compound & symmetry & case & observed & theory & remark & result \\
\hline
Rh3V & #221 & - & - & r²SCAN & - & density of states within about 0.4 eV of the Fermi level 0.678 states/eV per atom \\
B19 AuTi & #51 & - & ordered moment = 0.15 μB (orthorhombic Pmma, for Ti, neutron diffraction) & HISS & - & density of states within about 0.4 eV of the Fermi level 0.476 states/eV per atom; spin polarisation near the Fermi level -6.68 %; largest spin moment on one atom 1.240 μB \\
Ca2PdIrIn & Pmmm & 1 + 1 superlattice & - & r²SCAN & - & density of states within about 0.4 eV of the Fermi level 0.422 states/eV per atom \\
Ga2Pt2Rh & #65 & - & - & MGGAC & - & density of states within about 0.4 eV of the Fermi level 0.276 states/eV per atom \\
rutile NbO2 & - & - & - & LDA & - & density of states within about 0.4 eV of the Fermi level 0.466 states/eV per atom \\
WMoZr2Se8 & #6 & superlattice period 1 + 1 & - & rVV10 & - & density of states within about 0.4 eV of the Fermi level 0.601 states/eV per atom \\
SnTi4Sb & #164 & superlattice period 2 + 2 & - & r2SCAN-L & - & density of states within about 0.4 eV of the Fermi level 1.046 states/eV per atom \\
Bi2Sc3Te & #164 & - & - & HSE12 & - & density of states within about 0.4 eV of the Fermi level 0.324 states/eV per atom \\
HgAg2Li2Hf & #8 & - & - & TM & - & density of states within about 0.4 eV of the Fermi level 0.466 states/eV per atom \\
Fe3MnHf4 & #123 & - & - & BEEF-vdW & doubtful: the average over energy may be far from the value at the Fermi level itself, and can even change the other way & density of states within about 0.4 eV of the Fermi level 0.616 states/eV per atom \\
In2Ag2SeSTe2 & #160 & superlattice period 2 + 2 & - & MS-PBEl & - & density of states within about 0.4 eV of the Fermi level 0.285 states/eV per atom \\
MnCrTi & #107 & - & - & LDA & - & density of states within about 0.4 eV of the Fermi level 0.687 states/eV per atom \\